First-principles data

At the DFT (PBEsol) level, the (11-20) ZnHfO3 surface in R3c, #161 (slab thickness = 5.3 Å) shows an E_vac − E_VBM of 6.6 eV.
When Ba0.5Sr0.5TiO3 (alloy, Pm-3m) is measured, the optical gap is 3.2 eV (film, spin-coated at 8000 rpm on Si(100), annealed 850 C, reflectance Tauc plot). According to GW (G₀W₀@PBE), BaSrTi2O6 in Fm-3m has a calculated band gap Eg of 3.3 eV.
In the lab, InSe (R3m) shows a band gap of 1.39 eV (nanostructure, 7 layers, 300 K, Photoluminescence). At the PBE0@PBE level, a nanosheet of monoclinic InSe (1-layer slab) shows a calculated band gap Eg of 3.0 eV.
At the DFT (PBE) level, a nanosheet of WSe2 shows an E_vac − E_VBM of 5.1 eV.
According to SevenNet-0+D3(BJ) (machine-learned potential), ordered Hf0.5Zr0.5SnS4 in Pm, #6 (remark: without LO-TO splitting) has a maximum zone-center phonon frequency (no LO-TO splitting) of 323 1/cm.
In experiments on Au5Sn (R32), a = 5.092, c = 14.333 Å (diffraction). At the DFT (PBE) level, ζ′-Au5Sn shows a unit-cell parameter a of 5.187 Å and a unit-cell parameter c of 14.56 Å.
At the PET-OMAD-S (machine-learned potential) level, the (110) B2 RbBr surface (slab thickness = 17.3 Å) shows a γ_surf of 0.2 J/m2.
At the DFT-LDA level, the (110) AlAs surface (slab thickness = 4.0 Å) shows a γ_surf of 0.8 J/m2.
According to DFT (PBEsol), a neutral Te-site vacancy (V_Te) (next to 2 Bi and 1 Sb) in a sheet of BiSbSeTe2 (20 atoms per supercell, pure elements as reference) has an energy of formation of 1.4 eV.
According to HSE06 hybrid DFT, a sheet of Sb2SSeTe in P21/m (2 layers) has a calculated lowest direct bandgap of 0.815 eV.
According to DFT (PBEsol), MoB4 in Immm, #71 has a volume per atom of 8 Å³ per atom.
According to WC, a neutral P-site vacancy (V_P) in ordered In0.5Al0.5P0.5Sb0.5 in R3m, #160 (28 atoms per supercell, pure elements as reference) (remark: doubtful: it includes the strain energy of another functional's geometry) has an energy of formation of 2.7 eV.
According to PW91, a nanosheet of ordered Mg0.5Cd0.5I1.25Cl0.75 has an E_vac − E_VBM of 6.1 eV.
When the (110) surface of GaAs (F-43m) is measured, the electron affinity is 4.07 eV (single crystal, (110) face, photoelectric threshold minus gap). According to PBE+D3(BJ), the (110) GaAs surface (slab thickness = 10.0 Å) has an electron affinity (EA) of 4.2 eV.
At the DFT (PBE) level, In substituting for Hg in Cd2HgS2Se in P3m1 (1 in 4) shows a unit-cell parameter a of 4.285 Å, a unit-cell parameter c of 10.53 Å, a mean distance between the dopant and its 4 nearest neighbours of 2.619 Å and a per-atom volume change ΔV/V0 of 1.066 %.
According to DFT (PBEsol), a nanosheet of ordered In0.5Ga0.5Se in R3m, #160 (1-layer slab) (remark: doubtful) has an electron affinity (EA) of 4.5 eV.
At the PBE+D3 level, the (11-20) ordered AlP0.5As0.5 surface in R3m, #160 (slab thickness = 6.0 Å) shows an E_vac − E_VBM of 5.3 eV.
At the r2SCAN meta-GGA level, PdSn4 in Ccce shows a DOS within ~0.4 eV of EF of 0.366 states/eV per atom and a frequency of the highest optical mode at Γ in the computed cell of 156.6 1/cm.
At the DFT (PBEsol) level, the (101) surface of ScV4N5 in P4/mmm (5.6 Å film) (remark: doubtful: the cells may differ in a second way, such as a distortion that only some of them made, so their differences needn't come from the stated change) shows a DOS within ~0.2 eV of EF of 0.703 states/eV per atom.
According to DFT (PBE), a (110) surface slab of TaC (about 8 Å thick, with titanium in place of the outermost tantalum) (remark: doubtful) has a DOS within ~0.2 eV of EF of 0.363 states/eV per atom.
In experiments on bulk MgTi2O5 (Cmcm), the band gap is 3.6 eV (298 K). At the DFT (PBEsol) level, the (001) facet of karrooite (MgTi2O5) (slab thickness = 10.0 Å) shows a calculated band gap Eg of 2.2 eV.
At the PBE+D3(BJ) level, BiSb3SeTe5 in Cm shows a unit-cell parameter a of 7.371 Å, a unit-cell parameter b of 4.256 Å and a unit-cell parameter c of 19.96 Å.
According to PBE+D3(BJ), the (100) Ga2InPAs2 surface in I-4m2, #119 (slab thickness = 6.1 Å) has an E_vac − E_VBM of 4.8 eV.
At the r2SCAN meta-GGA level, the (11-20) 15R-ZnS surface (slab thickness = 7.6 Å) (remark: doubtful: it includes the strain energy of another functional's geometry) shows a γ_surf of 0.5 J/m2.